Calculated properties

With DFT-HSE06, we obtain for LaPtGa₃(100) [I4mm] (8.7 Å thick) a work function Φ of 3.95 eV.
With PBEsol+DMFT, we obtain for Co₄Cu [P-6m2] a largest long-lived d-shell local moment in the paramagnetic state of 0.771 μ_B and a largest equal-time local magnetic moment of any d shell of 1.603 μ_B.
With r2SCAN+rVV10, we obtain for a neutral F self-interstitial in CsNaPbF₆ [P312] (27-site supercell) a M_tot per cell of 1 μ_B and a highest spin magnetic moment among all atomic sites of 0.501 μ_B.
Calculations on FeCoPd₄ [P4/mmm] with PBEsol+DMFT yield a largest long-lived d-shell local moment in the paramagnetic state of 2.938 μ_B and a largest equal-time local magnetic moment of any d shell of 3.065 μ_B.
Calculations on MnPdPt4 [C2/m] with DFT-HSE06 (remark: not the ground state) yield a magnetic moment per atom of 1.03 Bohr magnetons per atom.
Calculations on a Mo-on-Ti substitution (13-fold site) in ZrTi₄Ir [C2/m] (1/24 substitution) with DFT-PBEsol yield a ΔE_sub of -0.06 eV.
Calculations on ordered Ba₀.₇₅Ca₀.₂₅S [Cmmm] with PET-OMat-S (machine-learned potential) yield a bulk modulus B0 of 44 GPa.
With DFT-PBEsol, we obtain for Ba₂HgPSb(100) [P2₁/m] (7.6 Å thick) a surface formation energy of 0.32 J m-2.
With DFT (LDA), we obtain for Tl₂TaNbO₂Br₈ [P1] (remark: doubtful: it includes the strain energy of another functional's geometry) a formation energy of -1.63 eV/atom.
With PBEsol+D3(BJ), we obtain for a two-dimensional crystal of Ga₃TeSeS [Cm] (1-layer) (remark: doubtful) a CBM depth below vacuum of 3.84 eV.
With HSE12, we obtain for RhCu₅(10-10) [R32] (6.4 Å thick) a work function Φ of 4.34 eV.
With r2SCAN+D3(BJ)+SOC, we obtain for F substituting for C (next to 2 Hf and 4 Ta) in HfTa4C5 [I4/m] (1 in 15) a ΔE_sub of -1.40 eV.
Calculations on Zn₂Al₃(10-10) [P-3m1] (9.7 Å thick) with PET-OMAD-S (machine-learned potential) yield a surface formation energy of 1.03 J m-2.
Calculations on ZrNb₂VN₄ [Imm2] with optPBE-vdW (remark: doubtful: it includes the strain energy of another functional's geometry) yield a formation energy of -1.34 eV/atom.
With DFT-PBEsol, we obtain for Ni₂B₂ClF₉ [P1] (far configuration) (remark: not the ground state) a M_tot per cell of 8 μ_B, a highest spin magnetic moment among all atomic sites of 1.686 μ_B and a pair binding energy (negative = bound) of 0.433 eV.
Calculations on a Se-on-Cl substitution in Cs₂AgAuCl₂Br₄ [I4/mmm] (1/8 substitution) with DFT-r2SCAN (remark: doubtful) yield a ΔE_sub of 2.54 eV.
With HSE03+SOC, we obtain for TaTe₂ [R3m] a calculated bandgap of 0.00 eV. Experimentally, TaTe2 (C2/m) has a band gap of 0 eV (metallic, no gap).
With DFT-HSE06, we obtain for V₃W₃Ge₂ [R32] a density of states within about 0.2 eV of the Fermi energy of 0.319 states/eV per atom.
With DFT-HSE06, we obtain for a neutral Cd vacancy (site 6 of 6) in MgCd₆Se₆Te [R3m] (42-site supercell, all Δμ = 0 relative to the elemental phases) (remark: doubtful: it includes the strain energy of another functional's geometry) a formation enthalpy of 4.59 eV.
Calculations on a (110)-oriented slab of SnAu (~15 Å thick) with HLE17 yield a work function Φ of 4.89 eV.
With DFT (LDA), we obtain for a Sn-on-Ga substitution (site 2 of 3) in ordered SrGa₁.₅Al₀.₅ [P-6m2] (1/12 substitution) a density of states within about 0.4 eV of the Fermi energy of 0.432 states/eV per atom.
With DFT-PBEsol, we obtain for CsCu₂Cl₂I(100) [P2₁/m] (14.1 Å thick) a surface formation energy of 0.13 J m-2.
With r2SCAN+SOC, we obtain for a neutral Sr interstitial in SrRh6SbAs3 [P-6m2] (33-atom cell) a density of states within about 0.4 eV of the Fermi energy of 0.457 states/eV per atom.
Calculations on a neutral Pd vacancy in Ca₄PdAu₂Ag [R-3m] (32-site supercell) with r2SCAN+D3(BJ)+SOC yield a density of states within about 0.4 eV of the Fermi energy of 0.562 states/eV per atom.